DFT results

## Ag3BiSe4 (space group Pc)
SOGGA results
density of electronic states g(E) within roughly 0.4 eV on either side of the Fermi level: 0.600 states/eV per atom

## Cs2FeSe2O6 (space group R-3m)
r2SCAN results
total magnetic moment per atom: 0.36 μB per atom

## BaZnCd6 (space group P4/mmm), +2% biaxial strain in the (110) plane
PBEsol results
cell volume per atom: 25.1 Å³ per atom

## La3Mg4Lu (space group P4/mmm), biaxial ε∥ = +2.25%, (001) plane
r2SCAN results
cell volume per atom: 30.4 Å³ per atom

## beta-manganese pyrovanadate (space group C2/m), biaxial ε∥ = -1.6%, (001) plane
r²SCAN+rVV10 results
calculated bandgap: 0.25 eV
experiment: unstrained Mn2V2O7 (beta, monoclinic thortveitite-like, C2/m): band gap = 1.75 eV (powder, UV-vis diffuse reflectance)

## rock salt cadmium selenide
PBEsol results
remark: doubtful: it includes the strain energy of another functional's geometry
energy per atom referenced to the NiAs-type structure: -29.26 meV atom⁻¹

## Sc4Ag2MgAl (space group R-3m), +0.75% [11-20] uniaxial strain
r2SCAN results
c: 24.01 Å
D_calc: 4.468 g/cm^3
average distance from each atom to its closest neighbor: 2.933 Å
shortest Ag nearest-neighbour distance: 2.913 Å
longest center-to-vertex distance in the Ag coordination polyhedron: 3.561 Å
average Poisson strain: -0.225 %

## Ti5N4 (space group R-3m), same cell size and shape as Hf5N4
r2SCAN results
remark: doubtful: a control may not isolate what it is meant to, or may not be quite as described
density of electronic states g(E) within roughly 0.2 eV on either side of the Fermi level: 0.709 states/eV per atom

## CaSnN2 (space group P4/nmm), same cell size and shape as CaZrN2
HSE06 results
strong optical absorption onset E_onset at 10 μm⁻¹: 3.450 eV
spectral reflectance at 589 nm: 18.04 %
589 nm refractive index: 2.477
k at 589 nm: 0.004
193 nm refractive index: 2.324
k at 193 nm: 1.174

## elpasolite Cs2KGaF6
LDA (VWN) results
electron band mass: 0.46 m0

## Cs2LiAlH6 (space group Fm-3m), same cell size and shape as Rb2LiAlH6
PBEsol results
electron band mass: 0.46 m0

## Na4BaAs2 (space group R-3m)
SevenNet-l3i5 (machine-learned potential) results
lowest optical phonon frequency at Γ (imaginary shown as negative): 53.08 1/cm

## WTeO6 (space group Cmmm)
r2SCAN results
lattice parameter a: 7.312 Å
b lattice parameter: 12.68 Å
c: 7.568 Å
D_calc: 5.787 g/cm^3
average distance from each atom to its closest neighbor: 1.892 Å
shortest O nearest-neighbour distance: 1.888 Å

## Sr3Cr2S8 (space group R-3m)
r2SCAN results
D_calc: 3.345 g/cm^3
average distance from each atom to its closest neighbor: 2.313 Å
lattice parameter a: 6.519 Å
c: 25.23 Å
average first-shell bond length around the S site: 2.109 Å

## ordered Mg0.5Zn0.5O (space group C2/m), biaxial ε∥ = +1.5%, (001) plane
WC results
calculated bandgap: 2.03 eV
experiment: Mg0.5Zn0.5O (alloy): band gap = 4.5 eV (film, metastable solid solution)

## MnSnS4 (space group P2/m), AFM, alternating (001) planes
HSE06 results
total magnetic moment per atom: 0.00 μB per atom

## FeCoC (space group P2/m), spins 90° spiral
r2SCAN results
total magnetic moment per atom: 0.00 μB per atom

## Ta5Nb3Mn4In4 (space group I4mm), at 7.5 GPa
PBEsol results
density of electronic states g(E) within roughly 0.4 eV on either side of the Fermi level: 0.696 states/eV per atom

## CaY2Pt3 (space group P4/mmm)
RPA@r²SCAN results
formation energy from the elements: -1.14 eV/atom

## Ag2GeTe3 (space group Cmc2_1), biaxial ε∥ = -4.5%, (100) plane
r2SCAN results
strain energy: 24.16 meV atom⁻¹
average of the two in-plane principal stresses (tension taken as positive): -2.352 GPa

## Ge3Si2C (space group P3m1), at 8 GPa
MACE-MPA-0 (machine-learned potential) results
cell volume per atom: 17.0 Å³ per atom

## FeNiAs (space group P-62m), uud state
WC results
density of electronic states g(E) within roughly 0.2 eV on either side of the Fermi level: 0.871 states/eV per atom
spin polarization near the Fermi level: -7.00 %
maximum site-projected spin moment: 2.398 Bohr magnetons

## CdPb4S3Se2 (space group I4/mmm)
PBEsol results
remark: without LO-TO splitting
highest phonon wavenumber at q = 0 (without LO–TO splitting): 277 1/cm

## GeBiSbTe4, 2D sheet
HLE17 results
remark: doubtful
VBM depth below vacuum: 6.47 eV

## chalcopyrite AgAlSe2 (space group I-42d), -0.5% uniaxial strain along [001]
HSE06 results
strong optical absorption onset E_onset at 10 μm⁻¹: 3.857 eV
spectral reflectance at 589 nm: 18.45 %
589 nm refractive index: 2.506
k at 589 nm: 0.000
193 nm refractive index: 2.402
k at 193 nm: 1.626
experiment: unstrained AgAlSe2 (chalcopyrite, I-42d): refractive index = 2.47

## Pt2Pb5 (space group R-3m)
PBEsol results
bulk modulus B0: 70 GPa

## Zr5C4O (space group R-3m)
HSE12s results
cell volume per atom: 12.7 Å³ per atom

## Na12Li2Mn2O9 (space group P-3)
PBE+U results
maximum site-projected spin moment: 4.510 Bohr magnetons

## V2Fe2Co3 (space group R3m)
SevenNet-0 (machine-learned potential) results
cell volume per atom: 11.7 Å³ per atom

## RuPt (space group P4/mmm)
HSE06 results
calculated bandgap: 0.00 eV

## NaSc2BiO6 (space group R3)
LDA results
electron band mass: 0.67 m0

## K2Li2HfS4 (space group C2/m)
PBEsol results
calculated direct band gap: 1.371 eV